First-principles data

Within DFT (PBEsol), cubic TaCoNiAl (F-43m, No. 216) ((1+1) SL) is found to have a theoretical E_gap of 0.00 eV.

Within vdW-DF, orthorhombic IrGe (Pnma, No. 62) is found to have a theoretical E_gap of 0.00 eV. When it is measured, the band gap is 0 eV (a metal, no gap).